- Bi4O7 (Pna21): HSE06 calculated E_gap 2.3 eV; vs experiment: Bi4O7 (P-1): band gap 1.89 eV (optical gap quoted from earlier work)